Compound; Symmetry; Theory; Result; experimental value
GeMo3C3Sn; P3m1; rVV10; "density 6.312 g/cm³; mean distance to the nearest neighbour 2.239 Å; lattice constant a 3.503 Å; lattice constant c 12.76 Å; mean distance from the Mo site to its first shell of neighbours 2.050 Å"; -
hexagonal Au3PtTh2; P-6m2; r²SCAN; "density 15.36 g/cm³; mean distance to the nearest neighbour 2.885 Å; lattice constant a 4.719 Å; lattice constant c 7.006 Å; mean distance from the Pt site to its 3 nearest neighbours 2.725 Å"; -
TiSi; Fm-3m; PBEsol; "density 3.948 g/cm³; mean distance to the nearest neighbour 2.518 Å; lattice constant a 5.037 Å; mean distance from the Si site to its 6 nearest neighbours 2.518 Å"; TiSi (Pnma): density = 4.21 g/cm³ (X-ray)
hexagonal PbLiSc4; P-6m2; PBEsol; "density 4.843 g/cm³; mean distance to the nearest neighbour 2.958 Å; lattice constant a 4.979 Å; lattice constant c 6.290 Å; mean distance from the Li site to its 11 nearest neighbours 3.141 Å"; -
trigonal Al2YLaO6; P-3m1; PBE; "density 4.876 g/cm³; mean distance to the nearest neighbour 1.959 Å; lattice constant a 3.608 Å; lattice constant c 11.41 Å; mean distance from the Al site to its 5 nearest neighbours 1.968 Å"; -
orthorhombic Ta3Mg2Ba3Sb10; Amm2; PBE; "density 7.498 g/cm³; mean distance to the nearest neighbour 2.965 Å; lattice constant a 6.484 Å; lattice constant b 16.46 Å; lattice constant c 9.217 Å; mean distance from the Ta site to its first shell of neighbours 3.180 Å"; -
CuPt-type GaCuS2; -; PBE; "density 4.163 g/cm³; mean distance to the nearest neighbour 2.288 Å; lattice constant a 3.834 Å; lattice constant c 18.55 Å"; GaCuS2 (gallite, I-42d): density = 4.4 g/cm³ (calculated from crystal cell)
rhombohedral Hf3Ga2C4P; R3m; PBEsol; "density 9.865 g/cm³; mean distance to the nearest neighbour 2.242 Å; lattice constant a 3.271 Å; lattice constant c 41.09 Å; mean distance from the Ga site to its first shell of neighbours 2.205 Å"; -
trigonal Sc3Y2BN6; P3m1; PBEsol; "density 5.028 g/cm³; mean distance to the nearest neighbour 2.208 Å; lattice constant a 3.197 Å; lattice constant c 15.20 Å; mean distance from the B site to its 6 nearest neighbours 2.059 Å"; -
B2 ZrCo; Pm-3m; PBE; "density 7.651 g/cm³; mean distance to the nearest neighbour 2.766 Å; lattice constant a 3.194 Å; mean distance from the Co site to its 8 nearest neighbours 2.766 Å"; density = 7.7 g/cm³, a = 3.196 Å (X-ray diffraction)
trigonal HfSi2CGe2; P3m1; PBEsol; "density 5.729 g/cm³; mean distance to the nearest neighbour 2.179 Å; lattice constant a 3.773 Å; lattice constant c 9.213 Å; mean distance from the Hf site to its 3 nearest neighbours 2.212 Å"; -
trigonal SnCdCu2O4; P-31m; PBEsol; "density 6.358 g/cm³; mean distance to the nearest neighbour 1.904 Å; lattice constant a 5.758 Å; lattice constant c 11.52 Å"; -
orthorhombic PbRbCsBrI5; Imm2; PBEsol; "density 5.031 g/cm³; mean distance to the nearest neighbour 3.149 Å; lattice constant a 7.976 Å; lattice constant b 8.042 Å; lattice constant c 11.73 Å; mean distance from the Pb site to its 6 nearest neighbours 2.933 Å"; -
orthorhombic CuCaO2; Cmcm; PBE; "density 4.336 g/cm³; mean distance to the nearest neighbour 2.012 Å; lattice constant a 3.375 Å; lattice constant b 15.80 Å; lattice constant c 3.897 Å; mean distance from the Ca site to its 7 nearest neighbours 2.502 Å"; -
tetragonal NbNaO3; P4mm; PBEsol; "density 4.404 g/cm³; mean distance to the nearest neighbour 2.038 Å; lattice constant a 3.916 Å; lattice constant c 4.029 Å; shortest distance from Nb to another atom 1.845 Å"; NbNaO3 (Pbcm): density = 4.57 g/cm³ (theoretical (X-ray) density)
tetragonal NiLiO2; P4/mmm; PBEsol; "density 5.265 g/cm³; mean distance to the nearest neighbour 1.897 Å; lattice constant a 2.849 Å; lattice constant c 3.794 Å; mean distance from the Ni site to its 6 nearest neighbours 1.975 Å"; NiLiO2 (layered, R-3m): density = 4.8 g/cm³ (theoretical (crystallographic) density)